DFT results

hexagonal SnO2 (stannic oxide) in P6_3/mmc, no. 194; WC; average volume per atom 29.9 Å^3/atom; vs observed: SnO2 (P42/mnm): volume = 11.92 Å³/atom (diffraction)
monoclinic HfTi3O8 in Cm, no. 8, -3.6% biaxial strain in the (001) plane; DFT (PBEsol); longest Ti–neighbour distance in the first coordination sphere 2.119 Å; strain component in the direction normal to (001) 3.635 %